First-principles data

WC gives SrMgF4 (space group P4/mmm) an average volume per atom of 13.0 Å^3/atom. Measurements on SrMgF4 (P21) find a volume of 13.31 Å³/atom (298 K, diffraction).

r2SCAN gives TiZr2Ta5Si4 (space group Cmm2) an average volume per atom of 16.7 Å^3/atom.